YScSi2O7 [C2], -1% biaxial strain in the (001) plane by PET-OMAD-S (machine-learned potential) → cell volume per atom 12.0 Å³ per atom
hexagonal BN [P-6m2, no. 187], uniaxial strain ∥ [11-20]: +3% by HSE06@PBE → calculated bandgap 5.56 eV [experimental value: unstrained BN (P-6m2): optical gap 6.04 eV (deep-UV cryogenic micro-photoluminescence of the exciton)]
monoclinic LiGdMo<sub>2</sub>O<sub>8</sub> [P2/c, no. 13] by PBE+U → cell volume per atom 12.8 Å³ per atom
MgGeO3 [C2/m] by PBE → reciprocal of the direction-averaged inverse hole effective mass 3.013 m0
orthorhombic SrNi<sub>2</sub>Nb<sub>2</sub>O<sub>9</sub> [Aea2, no. 41] by r2SCAN → maximum local spin moment 1.930 Bohr magnetons
Nb<sub>2</sub>AlC MAX phase by PBE → DOS within ~0.2 eV of E<sub>F</sub> 0.398 states/eV per atom
monoclinic GaAl<sub>3</sub>Sb<sub>2</sub>As<sub>2</sub> [Pm, no. 6], uniaxial strain ∥ [010]: -1% by PBEsol → energy relative to the unstrained structure 0.760 meV/atom, applied uniaxial stress (σ > 0 for tension) -0.920 GPa
CsN2 [I4/mmm], on the lattice of CsO2 by PBEsol → mean NN distance 1.775 Å, avg. 1NN shell distance (N site) 1.168 Å
ScCo2 [Fd-3m] by PBEsol → DOS within ~0.2 eV of E<sub>F</sub> 1.210 states/eV per atom, spin polarization around the Fermi energy -48.77 %, maximum local spin moment 1.087 Bohr magnetons
Ti2AlO4 [Fd-3m], at 9 GPa by PBEsol → lattice parameter along the a axis 8.168 Å, ρ<sub>calc</sub> 4.552 g/cc, mean NN distance 1.832 Å
rhombohedral HfZrC<sub>2</sub> [R-3m, no. 166], +3% (0001) biaxial strain, out-of-plane dimension fixed by PBEsol → DOS within ~0.2 eV of E<sub>F</sub> 0.151 states/eV per atom
Co [Im-3m] by PBEsol (remark: doubtful: the cell is unstable against strain in DFT) → elastic stiffness coefficient c<sub>11</sub> 202.7 GPa, elastic stiffness coefficient c<sub>12</sub> 254.8 GPa, elastic stiffness coefficient c<sub>44</sub> 153.2 GPa
WTiNb2O8 [Pm] by PBE → DOS within ~0.4 eV of E<sub>F</sub> 0.472 states/eV per atom
2H-NbS<sub>2</sub> [P6<sub>3</sub>/mmc, no. 194], under 2 GPa by GFN1-xTB (tight binding) (remark: without LO-TO splitting) → maximum zone-center phonon frequency (no LO-TO splitting) 356 1/cm [experimental value: NbS2 (3-layer polytype, R3m) at ambient pressure: highest zone-centre phonon 450 cm⁻¹ (Raman spectroscopy)]
NbMo3S8 [P-6m2] by GFN1-xTB (tight binding) (remark: doubtful: it relaxed to a cell whose proportions differ from the given one's by over 8%) → cell volume per atom 17.4 Å³ per atom
orthorhombic Ni<sub>3</sub>Fe [Pmmn, no. 59] by PET-OMat-S (machine-learned potential) → ΔE<sub>f</sub> -0.07 eV atom⁻¹
monoclinic VP<sub>2</sub> [C2/m, no. 12] by MS2 (remark: doubtful) → DOS within ~0.2 eV of E<sub>F</sub> 0.113 states/eV per atom
tetragonal Ti<sub>6</sub>ZnAlC<sub>2</sub> [P4/mmm, no. 123] by PBE (remark: doubtful: it includes the strain energy of another functional's geometry) → ΔE<sub>f</sub> -0.57 eV atom⁻¹
In2GaNAs2 [Cm] by PET-OMat-S (machine-learned potential) → Debye temperature derived from elastic moduli 285.0 K
tetragonal IrCoAl<sub>2</sub> [P4/mmm, no. 123] by PBE → cell volume per atom 12.7 Å³ per atom
trigonal W<sub>2</sub>Sn<sub>2</sub>S<sub>5</sub>Te<sub>3</sub> [P3m1, no. 156], biaxial ε<sub>∥</sub> = +0.5%, (0001) plane by rev-vdW-DF2 → DOS within ~0.4 eV of E<sub>F</sub> 0.263 states/eV per atom, energy relative to the unstrained structure 0.553 meV/atom, average in-plane stress (σ<sub>xx</sub> + σ<sub>yy</sub>)/2 (tensile > 0) 0.786 GPa
trigonal Cu<sub>2</sub>GaAlO<sub>4</sub> [P-3m1, no. 164], biaxial ε<sub>∥</sub> = +3%, (0001) plane by PBE → energy relative to the unstrained structure 16.47 meV/atom, average in-plane stress (σ<sub>xx</sub> + σ<sub>yy</sub>)/2 (tensile > 0) 7.688 GPa
monoclinic La<sub>3</sub>SmCr<sub>4</sub>O<sub>12</sub> [Pm, no. 6] by PBE+U → ΔE<sub>f</sub> -3.19 eV atom⁻¹
trigonal WSiC<sub>2</sub> [P3m1, no. 156], biaxial ε<sub>∥</sub> = +1.5%, (0001) plane by PET-OMat-S (machine-learned potential) → lowest q = 0 optical phonon frequency ν<sub>opt</sub> (minus sign if imaginary) 134.4 1/cm
tetragonal LiInO<sub>2</sub> [P4/mmm, no. 123] by r2SCAN+D3(BJ) → DOS within ~0.2 eV of E<sub>F</sub> 0.068 states/eV per atom
trigonal CrCoTe<sub>2</sub> [P-3m1, no. 164] by SevenNet-l3i5 (machine-learned potential) → lowest q = 0 optical phonon frequency ν<sub>opt</sub> (minus sign if imaginary) -55.09 1/cm
tetragonal LaIrGe<sub>3</sub> [I4mm, no. 107] by LDA → cell volume per atom 19.1 Å³ per atom
Ni by LDA → magnetic moment per atom 0.60 Bohr magnetons per atom [experimental value: saturation moment per atom 0.6 μB (bulk value)]
rhombohedral GaAlAs<sub>2</sub> [R3m, no. 160], using the GaAlP<sub>2</sub> cell parameters by PBE+D3(BJ) → calculated E<sub>g</sub> (direct) 1.714 eV
tetragonal Hf<sub>2</sub>TiC<sub>3</sub> [I4/mmm, no. 139] by r2SCAN → ΔE<sub>f</sub> -1.06 eV atom⁻¹
hexagonal Ni<sub>2</sub>OS [P-6m2, no. 187], under 10 GPa by MACE-MPA-0 (machine-learned potential) → cell volume per atom 11.5 Å³ per atom
trigonal RuCo<sub>2</sub>Si<sub>6</sub> [P-3m1, no. 164] by r2SCAN → calculated bandgap 0.00 eV